[MACE-MPA-0 (machine-learned potential)] Sc2AlInN4 (P2/m, #10): cell volume per atom = 11.2 A^3/atom
[PBEsol] L12 TaCo3: cell volume per atom = 11.5 A^3/atom; vs experiment: volume 12.36 Å³/atom (diffraction)
[PBEsol] AgCu2Sn (Pmn21, #31): cell volume per atom = 15.4 A^3/atom
[PET-MAD-S 1.6+D3(BJ) (machine-learned potential)] Cd3ZnTe4 (P-43m, #215): cell volume per atom = 32.8 A^3/atom
[PBEsol] CsHSeO4 (P21/c): cell volume per atom = 17.5 A^3/atom
[PBEsol] MnFe (P4/mmm, #123) (remark: doubtful): cell volume per atom = 10.1 A^3/atom
[SevenNet-l3i5 (machine-learned potential)] Na2Zn2AsSb (P4mm, #99): cell volume per atom = 23.0 A^3/atom
[PBEsol] SiGe5N8 (I-4, #82): cell volume per atom = 11.0 A^3/atom
[LDA] O3-sodium cobalt oxide: cell volume per atom = 8.9 A^3/atom
[PBE] FeB-type LaSi (Pnma): cell volume per atom = 25.6 A^3/atom; vs experiment: volume 25.16 Å³/atom (diffraction)
[PBEsol] silver sulfide (Cmcm, #63): cell volume per atom = 19.3 A^3/atom; vs experiment: Ag2S (P21/c): volume 18.95 Å³/atom (diffraction)
[MACE-MPA-0 (machine-learned potential)] TaNbC2 (Pm): cell volume per atom = 12.3 A^3/atom
[rVV10] Sc2Ge2SeS4 (P3m1): cell volume per atom = 21.9 A^3/atom
[PBE+D3(BJ)] CdZn3Se2STe (Cmm2): cell volume per atom = 24.8 A^3/atom
[CHGNet 0.3.0+D3(BJ) (machine-learned potential)] WMo2S6 (Cm, #8): cell volume per atom = 17.5 A^3/atom
[r2SCAN+rVV10] GeSi3 (R3m, #160): cell volume per atom = 20.6 A^3/atom
[PBEsol] WCuAl4 (Cmme, #67): cell volume per atom = 16.4 A^3/atom
[SevenNet-l3i5 (machine-learned potential)] alpha-alumina (R-3c, #167): cell volume per atom = 8.8 A^3/atom; vs experiment: volume 8.47 Å³/atom (300 K, diffraction)
[MACE-MPA-0+D3(BJ) (machine-learned potential)] SnSi2O6 (C2, #5): cell volume per atom = 14.1 A^3/atom
[PET-MAD-S 1.6 (machine-learned potential)] magnesium diboride (Cmmm, #65): cell volume per atom = 9.4 A^3/atom; vs experiment: MgB2 (P6/mmm): volume 9.68 Å³/atom (diffraction)
[PBEsol] Pt6CoIrSi8 (Cm, #8): cell volume per atom = 14.3 A^3/atom
[PBEsol] MgHg3Te4 (P-43m): cell volume per atom = 34.2 A^3/atom
[rVV10] TaMo3Se8 (Cm, #8): cell volume per atom = 21.6 A^3/atom
[PET-MAD-S 1.6 (machine-learned potential)] AgAl (P2/m): cell volume per atom = 16.5 A^3/atom; vs experiment: AgAl (R-3m): volume 17.18 Å³/atom (diffraction)